GGA-PBEsol run on Fe2Mn3 (P4/mmm) finished: volume = 10.7 Å³ per atom
HSE12 run on AlCTi2 (R3m) finished: volume = 13.6 Å³ per atom
HSE06 run on As4GeMg2Si (I-4) finished: volume = 24.1 Å³ per atom
r²SCAN run on AuPt3 (Pmmm) finished: volume = 15.8 Å³ per atom
MS0 run on AuCuY2 (Fm-3m) finished: volume = 21.9 Å³ per atom
GGA-PBEsol run on YNaSSe (Cmmm) finished: volume = 23.3 Å³ per atom
PET-OMat-S (machine-learned potential) run on Tl3RbS2 (P-4m2), at 0.5 GPa finished: volume = 34.4 Å³ per atom
GGA-PBEsol run on BaN2Ti (P4/nmm) finished: volume = 15.6 Å³ per atom
r²SCAN run on baddeleyite-type NOTa finished: volume = 10.7 Å³ per atom [experiment: volume = 10.66 Å³/atom (diffraction)]
GGA-PBEsol run on Y2Mn2CoNiGe4 (C222) finished: volume = 15.9 Å³ per atom
vdW-DF2 run on Li2PtSn (F-43m) finished: volume = 17.4 Å³ per atom
AM05 run on C2HfSi (Pmc21), biaxially strained by -1.2% in the (001) plane finished: volume = 12.5 Å³ per atom
GGA-PBEsol run on Ba2Mg3O5 (Immm) finished: volume = 14.1 Å³ per atom
MS1 run on GaInTe2 (R-3m) finished: volume = 27.2 Å³ per atom
GGA-PBEsol run on CaNi4O8 (R-3m), [0001] axis strained uniaxially by -1.5% finished: volume = 11.6 Å³ per atom
GGA-PBEsol run on KO2RbZn (I4mm) finished: volume = 21.3 Å³ per atom
rev-vdW-DF2 run on AcCsSeTe (R3m), [11-20] axis strained uniaxially by +1% finished: volume = 41.8 Å³ per atom
GGA-PBEsol run on half-Heusler RhSbTi finished: volume = 18.6 Å³ per atom
CHGNet 0.3.0 (machine-learned potential) run on CuInSSe (I212121), [001] axis strained uniaxially by -1.5% finished: volume = 23.4 Å³ per atom
r²SCAN run on K2AcLaS4 (P2/m) finished: volume = 30.2 Å³ per atom
LDA run on Hf2Sn (I4/mmm) finished: volume = 20.4 Å³ per atom
revTPSS run on BeCdHg2Te4 (P-42m) finished: volume = 31.7 Å³ per atom
PET-OMAD-S (machine-learned potential) run on CNRuW (Pmn21) finished: volume = 10.2 Å³ per atom
rMS-RPBEl run on Sc6BCSn2 (Fm-3m) finished: volume = 19.7 Å³ per atom
LAK run on GeSi (P-6m2) finished: volume = 22.2 Å³ per atom
GGA-PBEsol run on AsIn4N2P (Cm) finished: volume = 20.7 Å³ per atom
GGA-PBEsol run on BiLaY (Fmmm) finished: volume = 29.7 Å³ per atom
optB86b-vdW run on Al2GeSiTe6 (Cm) finished: volume = 29.6 Å³ per atom
r²SCAN run on Cu2HgPbS4 (I-42m), -1% biaxial strain in the (001) plane finished: volume = 22.1 Å³ per atom
GGA-PBEsol run on CTiW (Cm) finished: volume = 12.3 Å³ per atom
PET-MAD-S 1.6 (machine-learned potential) run on ZrHfZn (I4mm) finished: volume = 19.9 Å³ per atom
LDA run on S5SeSn6 (P-3m1) finished: volume = 23.5 Å³ per atom